DFT results

mBJ run on MnNa3CPO7 in P2_1/m, No. 11, +0.8% uniaxial strain along [010] finished: net magnetization = 0.38 μB per atom
MACE-MPA-0 (machine-learned potential) run on dolomite-type CdMgC2O6 in R-3, No. 148 finished: cell volume per atom = 10.7 Å³/atom [experiment: volume 10.30 Å³/atom (diffraction)]
PBE run on Ag2AuIr in Pmm2, No. 25 finished: formation energy per atom = 0.28 eV/atom
PBE run on Si6CSn5 in Cm, No. 8, -2.4% uniaxial strain along [100] finished: cell volume per atom = 22.1 Å³/atom
PBEsol run on GeSi5 in I-4m2 finished: lattice parameter along the a axis = 3.868 angstrom, lattice constant c = 16.40 angstrom, ρ = 2.883 g/cm³, mean nearest-neighbour distance = 2.362 angstrom
PET-OMAD-S (machine-learned potential) run on CdY2S4 in I-42d, No. 122 finished: frequency of the lowest Γ-point optical mode (negative values denote imaginary frequencies) = 15.83 cm^-1
r2SCAN+rVV10 run on BaCaZr2O6 in Pmm2 finished: calculated band gap Eg = 3.76 eV
PET-OMAD-S (machine-learned potential) run on K2ClBr in P4/mmm, No. 123 finished: formation energy per atom = -1.86 eV/atom
PBEsol+D3(BJ) run on Li8S3O in Pm-3m, +2.25% biaxial strain in the (001) plane, other dimensions held (remark: doubtful) finished: orientationally averaged effective hole mass (harmonic average) = 0.747 m_0
HSE06@PBE run on BaSiO3 in Amm2, No. 38 finished: calculated direct band gap = 5.287 eV
PBE run on wurtzite SiGe in P63mc finished: formation energy per atom = 0.04 eV/atom
PBEsol run on CdLi2GeO4 in C2/m, No. 12 finished: orientationally averaged effective hole mass (harmonic average) = 1.490 m_0
WC+SOC run on BiTl2Rb in Fm-3m, No. 225 finished: electronic density of states near the Fermi level (within about 0.2 eV) = 0.153 states/eV per atom, mean Fermi velocity ⟨vF⟩ = 3.980 10⁵ m/s
PBE+D3(BJ) run on In2SeS in P3m1, No. 156, P3m1 order with 17% unlike pairs finished: ρ = 5.100 g/cm³, mean nearest-neighbour distance = 2.598 angstrom, lattice parameter along the a axis = 3.959 angstrom, lattice constant c = 32.69 angstrom
CHGNet 0.3.0 (machine-learned potential) run on InCr2LiF8 in I422, No. 97, -1.2% biaxial strain in the (001) plane finished: strain energy Es = 1.404 meV per atom, direction-averaged in-plane stress σip (positive for tension) = -1.471 GPa
PBE+D3(BJ) run on HgCdI4 in P-4m2, No. 115 finished: calculated direct band gap = 1.454 eV
r2SCAN run on Pd2LaSi3 in P6/mmm, No. 191 finished: frequency of the lowest Γ-point optical mode (negative values denote imaginary frequencies) = 36.95 cm^-1
LDA run on Ru5Si3 in Pbam, No. 55, +1.2% uniaxial strain along [001] finished: longest Si bond length in the first coordination shell = 3.049 angstrom, mean transverse strain ε_trans = -0.417 %
rev-vdW-DF2 run on GeBi4Te7 in P-3m1, No. 164, +4.5% shear strain between [11-20] and [1-100] (remark: doubtful: the gap is so narrow that the bands may be inverted) finished: orientationally averaged effective hole mass (harmonic average) = 0.084 m_0
PET-OMat-S (machine-learned potential) run on Al4NiRu in R-3m, No. 166 finished: formation energy per atom = -0.38 eV/atom
MACE-MPA-0 (machine-learned potential) run on Hg2STe in R3m, No. 160, on the lattice of Cd2STe finished: isotropic shear modulus μ (Hill approximation) = 11.76 GPa, E_VRH = 32.35 GPa, stiffness matrix element C11 = 63.32 GPa, stiffness matrix element C12 = 33.96 GPa, stiffness matrix element C13 = 31.57 GPa, stiffness matrix element C33 = 68.30 GPa
PET-MAD-S 1.6 (machine-learned potential) run on Bi2MgO5 in Cmcm, No. 63, at 9 GPa finished: cell volume per atom = 14.4 Å³/atom
PBEsol run on Fe2PBr in R-3m, No. 166 (remark: doubtful) finished: electronic density of states near the Fermi level (within about 0.2 eV) = 0.561 states/eV per atom, spin polarisation in the vicinity of the Fermi level = -66.57 %
GFN1-xTB (tight binding) run on NiCo2Si6 in Fmmm, No. 69 finished: cell volume per atom = 14.0 Å³/atom
GLLB-SC run on WSSe, freestanding sheet finished: calculated band gap Eg = 2.35 eV
HSE06 run on NaLaZrTiO6 in P2/m finished: calculated direct band gap = 3.850 eV
PBEsol run on NaNO3 in R3m, No. 160 finished: formation energy per atom = -1.03 eV/atom [experiment: NaNO3 (soda niter, R-3c): formation enthalpy -466.7 kJ/mol (298.15 K)]
PBE run on SrAl2HfO6 in Imm2, +1.6% biaxial strain in the (001) plane, other dimensions held finished: orientationally averaged effective hole mass (harmonic average) = 1.196 m_0, strain energy Es = 5.256 meV per atom, direction-averaged in-plane stress σip (positive for tension) = 5.167 GPa
PBEsol run on TiTa2C3 in P-3m1, No. 164, -1.5% uniaxial strain along [0001] finished: electronic density of states near the Fermi level (within about 0.2 eV) = 0.314 states/eV per atom, strain energy Es = 3.717 meV per atom, stress along the uniaxial loading direction (positive for tension) = -7.241 GPa
PBEsol run on ScZrVMn in Pmmm, +6.75% shear strain between [100] and [010] (remark: not the ground state) finished: electronic density of states near the Fermi level (within about 0.2 eV) = 1.370 states/eV per atom, mean Fermi velocity ⟨vF⟩ = 2.363 10⁵ m/s, spin polarisation in the vicinity of the Fermi level = -29.28 %, largest atomic spin magnetic moment = 1.735 μB, strain energy Es = 9.147 meV per atom, shear stress τ = 2.753 GPa
PBEsol run on D022 Al3Nb (remark: without LO-TO splitting) finished: ω_max(Γ) = 360 cm^-1
PBE run on NiPdTi2Si4 in Pm, No. 6, at 1.5 GPa finished: electronic density of states near the Fermi level (within about 0.2 eV) = 0.438 states/eV per atom